First-principles data

## cinnabar (HgS)
r2SCAN+rVV10 results
volume: 23.8 Å3/atom
measured: volume 23.55 Å³/atom (diffraction)

## PtWP (Pnma, No. 62)
GGA-PBEsol results
bulk modulus K: 218 GPa